{"compound": "NaBi(CO3)2", "space_group": "Pmc21", "method": "HSE06", "remark": "without LO-TO splitting", "highest Γ-point phonon frequency [cm⁻¹]": 1538}
{"compound": "KAg₂P", "space_group": "Fddd", "method": "r²SCAN+rVV10", "remark": "without LO-TO splitting", "highest Γ-point phonon frequency [cm⁻¹]": 424}
{"compound": "monazite-type LaAsO₄", "method": "r2SCAN", "remark": "without LO-TO splitting", "highest Γ-point phonon frequency [cm⁻¹]": 866}
{"compound": "Rb₂CdF₄", "space_group": "I4/mmm", "method": "r²SCAN+rVV10", "remark": "without LO-TO splitting", "highest Γ-point phonon frequency [cm⁻¹]": 449}
{"compound": "K₂CuAs", "space_group": "Cmcm", "method": "r²SCAN+rVV10", "remark": "without LO-TO splitting", "highest Γ-point phonon frequency [cm⁻¹]": 283}
{"compound": "RbNaSiO₃", "space_group": "Cmce", "method": "r2SCAN", "remark": "without LO-TO splitting", "highest Γ-point phonon frequency [cm⁻¹]": 1082}
{"compound": "RbAgBi₂O₄", "space_group": "C2/m", "method": "r2SCAN", "remark": "without LO-TO splitting", "highest Γ-point phonon frequency [cm⁻¹]": 575}
{"compound": "rhombohedral CsGeCl₃", "method": "r2SCAN", "remark": "without LO-TO splitting", "highest Γ-point phonon frequency [cm⁻¹]": 246, "measured": "highest zone-centre phonon 237 cm⁻¹ (powder, unpolarised Raman)"}
{"compound": "LiO2", "space_group": "C2/m", "method": "r²SCAN+rVV10", "remark": "without LO-TO splitting", "highest Γ-point phonon frequency [cm⁻¹]": 1173}
{"compound": "Li₂MgF₄", "space_group": "Fd-3m", "method": "r2SCAN", "remark": "without LO-TO splitting", "highest Γ-point phonon frequency [cm⁻¹]": 548}
{"compound": "Na₃TlF₆", "space_group": "R3", "method": "r2SCAN", "remark": "without LO-TO splitting", "highest Γ-point phonon frequency [cm⁻¹]": 450}
{"compound": "Cs₂CuNbTe₄", "space_group": "Fddd", "method": "r²SCAN+rVV10", "remark": "without LO-TO splitting", "highest Γ-point phonon frequency [cm⁻¹]": 268}